First-principles data

Calculations on orthorhombic YFeO3 (Pnma) with r²SCAN yield a crystal density of 5.71 g/cm^3, a formation energy ΔEcp relative to the most competing phases of 0 meV per atom and a cohesive energy (E_coh) of 6.27 eV atom⁻¹. Measurements on it find a density of 5.667 g/cm³ (perovskite, from unit-cell volume).
With AFQMC on cohesion (against r2SCAN), we obtain for Mg2C3 (Pnnm) a ΔE_coh (AFQMC − DFT) of -0.13 eV atom⁻¹.
Calculations on K2TaBr6 (I4/mmm) with r²SCAN yield a calculated minimum direct energy gap of 0.43 eV.
Calculations on NaFeF3 (P-1) with r2SCAN+U yield a formation energy per atom of -2.71 eV atom⁻¹.
With GGA-PBE, we obtain for YbOBr (P4/nmm) a formation energy per atom of -2.38 eV atom⁻¹.
With r2SCAN+rVV10, we obtain for Rb2MgSb4O12 (P-31m) a crystal density of 4.52 g/cm^3, a formation energy ΔEcp relative to the most competing phases of 144 meV per atom, a cohesive energy (E_coh) of 4.33 eV atom⁻¹ and a density of states at the Fermi energy of 0.27 per eV per atom.
Calculations on CsLiHg2S3 (Pmm2) with r2SCAN+rVV10 yield a crystal density of 5.88 g/cm^3, a formation energy ΔEcp relative to the most competing phases of 79 meV per atom and a cohesive energy (E_coh) of 2.63 eV atom⁻¹.
With r²SCAN, we obtain for A15 Nb3Ga a net magnetization of 0.00 μB/atom.
Calculations on YBO3 (Cm) (no spin) with r²SCAN yield a V/N of 10.8 Å³/atom. Experimentally, YBO3 (Cmcm) has a volume of 10.89 Å³/atom (diffraction).
Calculations on CsAu3Tl2As2 (R-3m) with HSE yield a calculated E_gap of 0.97 eV.
With GGA-PBE, we obtain for Li14Al2Si3 (R3m) a V/N of 15.2 Å³/atom.
With r²SCAN, we obtain for Na3GdO3 (Pm-3m) (remark: the magnetic order is undecided) a max. atomic moment of 6.87 Bohr magnetons, a Js of 0.79 T and a FM stabilisation energy against the most favourable competing order of 0.0 meV per magnetic atom.
With r²SCAN, we obtain for HfMn3Rh3Pd (R-3m) a crystal density of 10.44 g/cm^3, a formation energy ΔEcp relative to the most competing phases of 35 meV per atom, a cohesive energy (E_coh) of 5.19 eV atom⁻¹ and a density of states at the Fermi energy of 0.21 per eV per atom.
With GGA-PBE, we obtain for RbClO3 (I-43m) a net magnetization of 0.00 μB/atom.
With r2SCAN+U, we obtain for KDy2NiO5 (Immm) (remark: 4f moments left out) a max. atomic moment of 1.19 Bohr magnetons, a Js of 0.10 T, a magnitude of the spin polarization at the Fermi level of 100 % and a FM stabilisation energy against the most favourable competing order of 27 meV per magnetic atom.
With r²SCAN, we obtain for BiCr2Te4 (P2/m) a V/N of 30.0 Å³/atom.
With r2SCAN+U, we obtain for La2NiRhO6 (P21/c) a V/N of 12.3 Å³/atom.
With HSE, we obtain for KMg(CO3)F (P-6c2) a V/N of 13.2 Å³/atom.
With r2SCAN+U, we obtain for Ca3UO6 (P21/c) a crystal density of 5.34 g/cm^3 and a formation energy ΔEcp relative to the most competing phases of 25 meV per atom.
With r2SCAN+rVV10, we obtain for MgBi (P-3m1) a net magnetization of 0.00 μB/atom.
Calculations on VO2 (Pca2_1) with r2SCAN+U yield a frozen-geometry energy gain of ferromagnetic over antiparallel order of 20.9 meV per magnetic atom, a change in the magnetic energy difference (antiparallel minus parallel) per 1% volume increase of -0.38 meV per magnetic atom, a volume expansion with ferromagnetically aligned spins relative to antiferromagnetically aligned spins of -0.09 % and a ferromagnetic moment size normalised to that in the antiparallel configuration of 1.06.
Calculations on Na2Rh2F13 (P1) with r²SCAN yield a net magnetization of 0.05 μB/atom.
Calculations on HfSiTe (P4/nmm) with GGA-PBE yield a crystal density of 7.95 g/cm^3, a formation energy ΔEcp relative to the most competing phases of -19 meV per atom, a cohesive energy (E_coh) of 5.17 eV atom⁻¹ and a density of states at the Fermi energy of 0.24 per eV per atom. As measured, it has a density of 8.47 g/cm³ (calculated from lattice parameters).
With r2SCAN linear response, we obtain for MnCoPtAl (F-43m) (transition: Curie) a MFA Curie temperature from linear-response Jij of 1389 K, a paramagnetic Curie temperature θp from linear-response theory of 1183 K, a spin-wave bandwidth (linear response) of 560 meV and a spin-wave stiffness D from linear response of 590 meV Å².